Calculated properties

Experimentally, ZrGeTe (P4/nmm) has a volume of 21.42 Å³/atom (diffraction). According to PBE, ZrGeTe in P4/nmm has a cell volume per atom of 22 Å3/atom.
At the PBE level, TaReSi in No. 46 shows a cell volume per atom of 15 Å3/atom.
In experiments on GeTe (Fm-3m), the volume is 27.16 Å³/atom (diffraction). At the LDA level, alpha-GeTe in No. 160 shows a cell volume per atom of 26 Å3/atom.
At the r²SCAN level, Zr6H7 in No. 160 shows a cell volume per atom of 13 Å3/atom.
According to r2SCANh, TlLuO2 in No. 166 has a cell volume per atom of 16 Å3/atom.
According to r²SCAN, NiPd in No. 129 has a cell volume per atom of 13 Å3/atom.
According to r2SCAN+rVV10, Li2BaCaH6 in No. 123 has a cell volume per atom of 11 Å3/atom.
At the r²SCAN level, NaCaYF6 in No. 143 shows a cell volume per atom of 12 Å3/atom.
According to r²SCAN, BaSrZrO4 in I4mm has a cell volume per atom of 16 Å3/atom.
At the r2SCAN+rVV10 level, RbK3Ni2C4 in No. 164 shows a cell volume per atom of 22 Å3/atom.
At the r²SCAN level, CsPb in P42/nnm shows a cell volume per atom of 63 Å3/atom.
At the r²SCAN level, WFe4NiAl4 in P4/nmm shows a cell volume per atom of 12 Å3/atom.
As measured, Mg0.625Hg0.375 (P63/mcm) has a volume of 21.90 Å³/atom (diffraction). At the r²SCAN level, ordered Mg0.625Hg0.375 in No. 193 shows a cell volume per atom of 22 Å3/atom.
At the r²SCAN level, LiOCN in No. 160 shows a cell volume per atom of 11 Å3/atom.
At the r²SCAN level, LiY2CuGe2 in No. 11 shows a cell volume per atom of 19 Å3/atom.
According to r2SCAN+U, TlFe2O5 in No. 2 has a cell volume per atom of 11 Å3/atom.
According to r²SCAN, MnCoSb in No. 225 has a cell volume per atom of 17 Å3/atom.
At the r²SCAN level, HgS2O7 in No. 4 shows a cell volume per atom of 15 Å3/atom.
At the r2SCAN+rVV10 level, PbSnF8 in I-4m2 shows a cell volume per atom of 12 Å3/atom.
Measurements on BaF2 (Fm-3m) find a volume of 19.86 Å³/atom (diffraction). According to r2SCAN0, BaF2 in No. 129 has a cell volume per atom of 18 Å3/atom.
According to r²SCAN, BaIn2As2 in P21/m has a cell volume per atom of 30 Å3/atom.
According to HSE06, KNaMgH4 in No. 107 has a cell volume per atom of 14 Å3/atom.
According to r²SCAN, SrMnIrO6 in No. 33 has a cell volume per atom of 12 Å3/atom.
According to PBE, NbMnC2 in No. 187 has a cell volume per atom of 10 Å3/atom.
At the r²SCAN level, LaNi2Sn2 in I4/mmm shows a cell volume per atom of 21 Å3/atom.
According to r²SCAN, TiP2 in No. 189 has a cell volume per atom of 15 Å3/atom.
In experiments on Sr3Co2O5Cl2 (I4/mmm), the volume is 15.33 Å³/atom (diffraction). According to r2SCAN+U, Sr3Co2O5Cl2 in Ccce has a cell volume per atom of 15 Å3/atom.
At the r²SCAN level, PdPt2CuZn2 in P4/mmm shows a cell volume per atom of 14 Å3/atom.
At the r²SCAN level, NaAgS in No. 93 shows a cell volume per atom of 23 Å3/atom.
According to r²SCAN, Ga2CrS2Cl2 in No. 8 has a cell volume per atom of 23 Å3/atom.
At the r2SCAN+U level, Cs4Co3O8 in P-4 shows a cell volume per atom of 20 Å3/atom.
At the r²SCAN level, Sc2IrIn8 in P4/mmm shows a cell volume per atom of 22 Å3/atom.